Rh$_5$V$_4$Nb (P4/mmm), +1.2% uniaxial strain along [100]
functional: MACE-MPA-0 (machine-learned potential)
atomic volume: 14.3 Å³/atom

PdTe$_5$ (C2/m), -2% biaxial strain in the (001) plane
functional: GGA-PBEsol
remark: doubtful: it relaxed to a cell whose proportions differ from the given one's by over 8%
atomic volume: 26.9 Å³/atom

NbVO$_5$ (P4/nmm)
functional: optB88-vdW
atomic volume: 13.4 Å³/atom

CmSe$_2$ (Fm$\bar{3}$m)
functional: GGA-PBEsol
atomic volume: 25.7 Å³/atom

AlIn$_3$P$_2$Sb$_2$ (Pm)
functional: r2SCAN meta-GGA
atomic volume: 28.8 Å³/atom

Ru$_3$Mo$_2$Co (P$\bar{6}$m2)
functional: r2SCAN meta-GGA
atomic volume: 13.9 Å³/atom

Nb2C (Pnma)
functional: PET-OMat-S (machine-learned potential)
atomic volume: 14.3 Å³/atom

WO3 (R-3c)
functional: r2SCAN meta-GGA
atomic volume: 13.1 Å³/atom
lab value: WO3 (P21/c): volume = 13.24 Å³/atom (diffraction)

Co2MgSi (Fm-3m)
functional: GGA-PBEsol
atomic volume: 11.2 Å³/atom

RbSeO$_2$F (P2$_1$/m)
functional: HSE06 hybrid DFT
atomic volume: 21.3 Å³/atom

Au$_2$AgCsSe$_2$ (C2/m), +1.6% biaxial strain in the (001) plane
functional: HSE06 hybrid DFT
atomic volume: 35.0 Å³/atom

CaCuO2 (Cmmm), at 12 GPa
functional: r2SCAN meta-GGA
atomic volume: 10.8 Å³/atom